First-principles data

FePS3 [C2/m] / PBE+D3 (remark: D3 may have made this false) / volume: 18.9 Å³ per atom [experiment: volume = 19.57 Å³/atom (diffraction)]
half-Heusler TiPtSn [F-43m] / HSE06 / lattice constant a: 6.167 Å [experiment: a = 6.16 Å (diffraction)]
triclinic LiSrAl3N4 (strontium lithium aluminum nitride) [P-1] / B3LYP / lattice constant a: 5.869 Å / lattice constant b: 7.509 Å / lattice constant c: 9.956 Å / cell angle α: 83.80 degrees / cell angle β: 76.90 degrees / cell angle γ: 79.64 degrees
orthorhombic HoCoO3 (holmium orthocobaltite) [Pnma] / vdW-DF3-opt2 / lattice constant a: 5.463 Å / lattice constant b: 7.316 Å / lattice constant c: 5.072 Å [experiment: a = 5.416, b = 7.375, c = 5.144 Å (diffraction, on the paper's own axes)]
triclinic BaPd(IO3)4 [P1] / PBE / computed least direct gap: 1.94 eV [experiment: band gap = 1.97 eV (UV-vis diffuse reflectance)]
hexagonal La5Ge3 [P63/mcm] / HSE06 / net moment: 0.18 μB per atom
orthorhombic Gd4GaSbS9 [Aea2] / PBE / volume: 22.8 Å³ per atom [experiment: volume = 22.16 Å³/atom (293 K, diffraction)]
B2 HfRu [Pm-3m] / AM05 / net moment: 0.00 μB per atom
Ba2EuSbO6 [Fm-3m] / PBE / energy of formation: -2.46 eV per atom
orthorhombic disilver sulfate [Fddd] / optB88-vdW / volume: 14.0 Å³ per atom [experiment: volume = 13.40 Å³/atom (diffraction)]
orthorhombic CrAs (chromium monoarsenide) [Pnma] / optB86b-vdW / volume: 15.1 Å³ per atom [experiment: volume = 15.57 Å³/atom (diffraction)]
BiTeI [P3m1] / PBE (remark: the highest polar mode's) / TO phonon at Γ: 145 cm⁻¹
orthorhombic vanadium hemicarbide / BLYP / energy of formation: -0.44 eV per atom [experiment: V2C (phase not stated): formation enthalpy = -147.5 kJ/mol (298 K)]
tetragonal CdSiP2 (cadmium silicon diphosphide) [I-42d] / B3LYP / energy of formation: -0.29 eV per atom [experiment: formation enthalpy = -108.8 kJ/mol]
jadarite (NaLiHSiB3O8) / HSE06+D3 / lattice constant a: 6.700 Å / lattice constant b: 13.711 Å / lattice constant c: 7.616 Å / cell angle β: 124.11 degrees
Ba3Ta2Se9 [P21/c] / B3LYP (remark: it relaxed far from the starting structure) / computed band gap: 2.87 eV [experiment: band gap = 1.6 eV (monoclinic Ba3TM2Se9 type, powder, 298 K, UV-vis diffuse reflectance)]
monoclinic Pb7Bi4Se13 [C2/m], r2SCAN+rVV10 optimized structure / HISS / computed least direct gap: 1.10 eV [experiment: optical gap = 0.23 eV (at an unstated temperature, by diffuse reflectance)]
wurtzite MgTe [P63mc] / optB88-vdW / energy of formation: -0.95 eV per atom [experiment: formation enthalpy = -208 kJ/mol (powder, tabulated experimental enthalpy)]
tetragonal BeI2 (beryllium diiodide) [I41/acd] / PET-OMat (a learned potential that was trained on PBE), at its own relaxed structure and not DFT's / volume: 38.4 Å³ per atom [experiment: volume = 33.01 Å³/atom (diffraction)]
hexagonal W5B21 [P63/m] / BEEF-vdW / bulk modulus: 282 GPa
BaMnO3 [P63mc] / r²SCAN+D3 (remark: the highest polar mode's) / TO phonon at Γ: 616 cm⁻¹
tiemannite (mercury(II) selenide) / PBEsol / volume: 28.9 Å³ per atom [experiment: volume = 27.98 Å³/atom (diffraction)]
trigonal ZrSeS [P3m1] / BLYP (remark: it relaxed far from the starting structure) / energy of formation: -1.54 eV per atom
szomolnokite (FeSO4·H2O) / B3LYP / computed band gap: 4.16 eV